Simulation summary

ZnCdO2 (zinc cadmium oxide) (P4/mmm, tetragonal) | PBE | polycrystalline transverse sound velocity: 2.631 km s⁻¹ | Debye characteristic temperature from elastic data: 382.7 K
Sc2AlN3 (Cmc21) | PBEsol | lowest optical phonon frequency at Γ (imaginary shown as negative): 214.6 cm^-1
intermetallic TiNbRu4Al2 (P4/mmm, tetragonal), point defect Si_Al (site 1 of 2), 1 out of 8 | r²SCAN | length of lattice vector a: 4.310 Å | cell length c: 6.097 Å | average bond length at the dopant site (8 nearest neighbors): 2.604 Å | ΔV_atom/V_atom: -0.496 %
Al2PAs (R3m, rhombohedral), (11-20) surface plane, d_slab = 6.0 Å | LDA (remark: doubtful: it includes the strain energy of another functional's geometry) | surface energy σ: 1.02 J m⁻²
VIr3 (Pm-3m), neutral Ir-on-V antisite, 32-atom cell, V-rich | r²SCAN | ΔE_f: 3.30 eV
Se (P3121), I substituting for Se, 1 in 27 | PBE+D3(BJ) | length of lattice vector a: 4.062 Å | cell length c: 5.239 Å | average bond length at the dopant site (2 nearest neighbors): 2.819 Å | ΔV_atom/V_atom: 1.797 %
Hf3Ni2Si3 (Cmcm) | PBEsol | volume: 14.9 Å3/atom [lab value: volume 15.35 Å³/atom (diffraction)]
TaSiC2 (P63mc) | SevenNet-l3i5 (machine-learned potential) | volume: 12.4 Å3/atom
Ba2OI2 (Ibam, orthorhombic), neutral point defect Li_i, relative to the pure elements, supercell of 30 atoms | r2SCAN+D4 (remark: doubtful: it includes the strain energy of another functional's geometry) | ΔE_f: 1.56 eV
Hf2Ge (hafnium germanide) (I4/mcm, tetragonal), point defect Zr_Hf, 6.25% Zr substitution | r²SCAN | length of lattice vector a: 6.602 Å | cell length c: 5.274 Å | average bond length at the dopant site (15 nearest neighbors): 3.206 Å | ΔV_atom/V_atom: 0.325 %
chalcopyrite AlCuS2 (I-42d, tetragonal), neutral point defect Cu_Al, relative to the pure elements, supercell of 32 atoms | PBEsol | ΔE_f: 2.47 eV
6H-ZnS | PET-OMat-S (machine-learned potential) | volume: 20.2 Å3/atom [lab value: ZnS (10-layer polytype, P63mc): volume 19.76 Å³/atom (diffraction)]
Pb2Si4C5Ge (Pm, monoclinic) | revTPSS | N(E) within ~0.4 eV of E_F: 0.142 states/eV per atom
6R-TaS2 | r²SCAN | N(E) within ~0.2 eV of E_F: 0.524 states/eV per atom
TiVGe2 (titanium vanadium germanide) (Imm2, orthorhombic) | PBE (remark: doubtful: it includes the strain energy of another functional's geometry) | formation enthalpy: -0.25 eV per atom
Mo, (110) surface plane, d_slab = 20.1 Å | PW91 | workfunction: 4.58 eV [lab value: work function 4.95 eV ((110) face)]
FeCo2Ni5 (Pm) | LAK | N(E) within ~0.4 eV of E_F: 0.809 states/eV per atom | DOS spin polarization near E_F: -69.41 % | max. atomic spin moment m_s: 2.991 μB
zhangpeishanite (BaFCl), (100) surface plane, d_slab = 11.1 Å | LDA | E_vac − E_CBM: 1.46 eV
Ti2N (titanium nitride) (Fddd, orthorhombic) | AM05 | N(E) within ~0.4 eV of E_F: 0.453 states/eV per atom
MoSi2-type AlAu2, (001) surface plane, d_slab = 4.4 Å | r²SCAN | surface energy σ: 1.19 J m⁻²
InAlAsSb (R3m), (11-20) surface, 6.5 Å film | PET-MAD-S 1.6 (machine-learned potential) | surface energy σ: 0.54 J m⁻²
CaCuF4 (calcium copper fluoride) (I4/mcm, tetragonal), neutral point defect Va_Cu, 24-site supercell | LDA (remark: doubtful: the moment doesn't fit the electron count, so bands are partly filled on this k-mesh) | M_tot per cell: 1.108 μB | max. atomic spin moment m_s: 0.399 μB
CoNiAl2 (Pmm2), (110) surface, 8.7 Å film | PET-OMat-S (machine-learned potential) | surface energy σ: 1.30 J m⁻²
Mn2Cu4SiGeS8 (Pm, monoclinic) | rSCAN (remark: doubtful: it includes the strain energy of another functional's geometry) | formation enthalpy: -0.67 eV per atom
Ga2AlSb3 (Pm), neutral Al vacancy (site 2 of 2), 24-atom cell, from the pure elements | r²SCAN (remark: doubtful) | ΔE_f: 2.50 eV
Ti6BGa2 (P-62m, hexagonal) | LDA (remark: doubtful: it includes the strain energy of another functional's geometry) | formation enthalpy: -0.48 eV per atom
L10 GaTi, (101) surface plane, d_slab = 9.1 Å | PET-MAD-S 1.6 (machine-learned potential) | surface energy σ: 1.76 J m⁻²
TiHfSe2Te2 (Pm, monoclinic), sheet, 1L | r2SCAN+rVV10 | N(E) within ~0.2 eV of E_F: 0.304 states/eV per atom
BaSrTi2O6 (barium strontium titanium oxide) (Imm2, orthorhombic) | MACE-MPA-0 (machine-learned potential) | formation enthalpy: -3.26 eV per atom
Sn, (111) film, about 8 Å thick, with Ag for the outermost Sn | LDA | calculated bandgap energy: 0.00 eV
Hf2CN (Pm, monoclinic) | PBE | N(E) within ~0.4 eV of E_F: 0.224 states/eV per atom
Si4GeC3 (P-43m, cubic) | r²SCAN (remark: doubtful: it includes the strain energy of another functional's geometry) | mixing energy relative to SiC and SiGe in the F-43m structure: 437.2 meV/atom